{"compound": "Sc2YN3", "space_group": "P2_1/m", "method": "WC", "remark": "doubtful: it includes the strain energy of another functional's geometry", "E_form [eV/atom]": -2.22}
{"compound": "chalcopyrite MgSiP2", "space_group": "I-42d", "system": "+0.75% shear deformation between [100] and [001]", "method": "TASK", "computed minimum direct band gap [eV]": 2.151, "measured": "unstrained MgSiP2 (chalcopyrite, I-42d): band gap 2.34 eV (UV-vis-NIR transmittance)"}
{"compound": "Y3PdIn2Al3", "space_group": "P-62m", "method": "SCAN", "E_form [eV/atom]": -0.81}
{"compound": "Ta2Te", "space_group": "P4/nmm", "method": "optB88-vdW", "volume [Å³/atom]": 22.4}
{"compound": "In2PAs", "space_group": "R3m", "system": "+2% isotropic strain within the (0001) plane", "method": "DFT (r2SCAN)", "lowest zone-center optical phonon frequency (negative if imaginary) [1/cm]": 39.56}
{"compound": "YPtAl", "space_group": "P-62m", "method": "PET-OMAD-S (machine-learned potential)", "volume [Å³/atom]": 19.2}
{"compound": "RuPtAl2", "space_group": "P4/mmm", "method": "N12", "volume [Å³/atom]": 13.5}
{"compound": "γ-InSe", "system": "-2% isotropic strain within the (0001) plane", "method": "HSE06+D3(BJ)", "computed minimum direct band gap [eV]": 1.557, "energy relative to the unstrained structure [meV per atom]": 6.634, "avg. in-plane stress (+ = tension) [GPa]": -1.968, "measured": "unstrained InSe (rhombohedral, R3m): smallest direct gap 1.35 eV"}